With r2SCAN meta-GGA, we obtain for hafnium nitride (P6_3/mmc, #194) (remark: doubtful: it includes the strain energy of another functional's geometry) a formation enthalpy of -1.87 eV/atom. In experiments on HfN (B1, Fm-3m), the formation enthalpy is -88.2 kcal/mol, or -1.91 eV/atom (298 K).

Calculations on NiMo (P4/nmm, #129) with DFT (PBEsol) (remark: doubtful: it includes the strain energy of another functional's geometry) yield a formation enthalpy of 0.08 eV/atom.

With DFT (PBE), we obtain for Pt3W (I4/mmm, #139) a formation enthalpy of -0.25 eV/atom.

Calculations on CoCdO2 (R-3m, #166) with DFT (PBEsol) yield a formation enthalpy of -0.74 eV/atom.

Calculations on tetragonal sodium tantalate with optB88-vdW (remark: doubtful: it includes the strain energy of another functional's geometry) yield a formation enthalpy of -2.94 eV/atom. Experiment gives NaTaO3 (orthorhombic perovskite, Pnma) a formation enthalpy of -1378 kJ/mol, or -2.856 eV/atom (powder, 298 K, oxide melt solution calorimetry with thermochemical cycle).

With PBE+D3(BJ), we obtain for ordered SnSe0.75S1.25 (Cm, #8) a formation enthalpy of -0.48 eV/atom.

Calculations on ordered Cs0.25Rb0.25K0.5NbO3 (I4/mmm, #139) with r2SCAN meta-GGA yield a formation enthalpy of -2.67 eV/atom.

With DFT (PBE), we obtain for alpha-cristobalite SiO2 (P41212) a formation enthalpy of -2.70 eV/atom. As measured, it has a formation enthalpy of -908.3 kJ/mol (298 K).

With PET-OMat-S+D3(BJ) (machine-learned potential), we obtain for Cd3ZnSe2S2 (Pmm2) a formation enthalpy of -0.64 eV/atom.

Calculations on 2H-tungsten disulfide (P6_3/mmc, #194) with PET-OMAD-S (machine-learned potential) (remark: doubtful: it includes the strain energy of another functional's geometry) yield a formation enthalpy of -0.91 eV/atom. Experimentally, it has a formation enthalpy of -259.4 kJ/mol (C7, 298.15 K).

Calculations on Al2GaScO6 (R3, #146) with DFT (PBEsol) yield a formation enthalpy of -2.94 eV/atom.

Calculations on Al2GaAs2Sb (P3m1, #156) with DFT (PBEsol) yield a formation enthalpy of -0.26 eV/atom.